* cinnabar-type HgO, +1.5% biaxial strain in (10$\bar{1}$0), no Poisson relaxation: vdW-DF-C09 strain energy per atom 3.227 meV atom⁻¹, average in-plane stress (σ$_{xx}$ + σ$_{yy}$)/2 (tensile > 0) 2.183 GPa
* Sc$_2$HfZr$_3$Zn$_6$ in #107, under biaxial strain of +1% in the (001) plane: r²SCAN lattice constant a 4.714 angstrom, cell length c 19.80 angstrom, theoretical density 7.052 g cm⁻³, mean nearest-neighbor separation 2.862 angstrom, d$_{min}$(Zr–first shell) 2.862 angstrom, d$_{max}$ from Zr to its first coordination shell 2.908 angstrom
* Ga$_4$Al$_2$N$_5$P in #8: LAK median optical excitation energy 7.587 eV
* NaSbTe$_2$ in #15: HSE lattice constant a 8.845 angstrom, cell parameter along the b axis 9.268 angstrom, cell length c 7.684 angstrom, theoretical density 4.993 g cm⁻³, mean nearest-neighbor separation 2.898 angstrom [observed: NaSbTe2 (cubic, Fm-3m): density = 5.24 g/cm³ (calculated from lattice parameters; quenched, metastable)]
* Y$_4$AsSb$_2$Se in #74, Imma atomic arrangement with 62% mixed pairs: HISS computed band-gap energy 0.00 eV
* FeCu$_2$Ga in #123, in the unit cell of FeNi$_2$Ga: LDA (remark: doubtful) E$_{MCA}$ (positive: easy axis, negative: easy plane) -0.059 meV atom⁻¹, uniaxial magnetocrystalline anisotropy constant K$_u$ (positive for easy axis) -0.862 MJ/m³
* YSc$_2$As$_3$ in #139: WC N(E) within ~0.2 eV of E$_F$ 0.127 states/eV per atom
* NbCo4Pt in F-43m: r²SCAN (remark: doubtful) lowest q = 0 optical phonon frequency ν$_{opt}$ (minus sign if imaginary) 87.40 1/cm
* In$_4$AlP$_4$Sb in #44, under an applied pressure of 1 GPa: MGGAC median optical excitation energy 4.873 eV
* Mg$_5$In in #38: WC N(E) within ~0.2 eV of E$_F$ 0.433 states/eV per atom
* WSi$_2$ in #62: GGA-PBEsol average volume per atom 14.0 Å3/atom [observed: WSi2 (I4/mmm): volume = 13.48 Å³/atom (diffraction)]
* CrPd$_2$O$_6$ in #12, FM: LDA+U largest single-site spin moment (m$_{max}$) 2.334 μ_B
* MnFe$_3$Se$_4$ in #111: HSE (remark: doubtful) computed band-gap energy 2.17 eV
* C12H8AgN5Te3 in C2: r²SCAN+D3(BJ) hole effective mass (harmonic mean over directions) 0.673 m₀
* Fe$_5$IrSi$_2$ in #115: PBEsol+DMFT long-time d-shell moment in the paramagnet (maximum over sites) 2.394 μ_B, largest instantaneous d-electron local moment 2.645 μ_B
* Ba$_2$LuTaO$_6$ in #123: MACE-MPA-0 (machine-learned potential) elastic constant C$_{44}$ 69.91 GPa, Poisson's ratio ν$_H$ in the Hill approximation 0.250, speed of sound (longitudinal, polycrystalline) 5.599 km/s, transverse sound velocity v$_t$ of the polycrystalline aggregate 3.232 km/s, Debye temperature from elastic constants 431.2 K
* Pd7Au in Fm-3m: r²SCAN compression modulus 181 GPa
* Ba$_2$GeO$_4$ in #14: HSE computed minimum direct band gap 5.897 eV
* Ta$_2$W$_3$Co$_4$ in #164: EAM (force field) lowest q = 0 optical phonon frequency ν$_{opt}$ (minus sign if imaginary) 78.22 1/cm
* ZnGa$_2$O$_4$ in #63: SevenNet-0 (machine-learned potential) (remark: without LO-TO splitting) highest Γ-point phonon frequency 605 1/cm [observed: ZnGa2O4 (Fd-3m): highest zone-centre phonon = 706 cm⁻¹ (powder, Raman)]
* Li$_2$MgCdN$_2$ in #160: HSE m$_e$* 0.19 m₀
* La$_4$CoPdN$_4$ in #65: PBEsol+SOC N(E) within ~0.2 eV of E$_F$ 0.430 states/eV per atom, largest single-site spin moment (m$_{max}$) 1.323 μ_B, maximum magnitude of the site-projected orbital moment 0.076 μ_B
* SrCaPtCuAl$_4$ in #1: BEEF-vdW N(E) within ~0.4 eV of E$_F$ 0.424 states/eV per atom
* ScTiRuIn in #99: r²SCAN formation energy -0.58 eV atom⁻¹
* HfZrS$_2$ in #51: vdW-DF3-opt2 formation energy -1.71 eV atom⁻¹
* CO$_2$ in #136: TASK m$_e$* 2.36 m₀
* CrNi in P4/mmm, on the lattice of CrPt: LDA computed band-gap energy 0.00 eV
* PrRhNiSnSb in #129: GGA-PBEsol lattice constant a 4.312 angstrom, cell length c 10.56 angstrom, theoretical density 9.180 g cm⁻³, mean nearest-neighbor separation 2.659 angstrom
* C2H9N4Te4P in Cc: HSE06+D3(BJ) (remark: doubtful: it includes the strain energy of another functional's geometry) formation energy -0.03 eV atom⁻¹
* Cd$_4$AsSe$_2$I in #40: MACE-MPA-0+D3(BJ) (machine-learned potential) compression modulus 39 GPa
* ScPtNS in #123: r²SCAN+SOC N(E) within ~0.2 eV of E$_F$ 0.230 states/eV per atom
* LuSbO$_3$ in #160: HSE compression modulus 76 GPa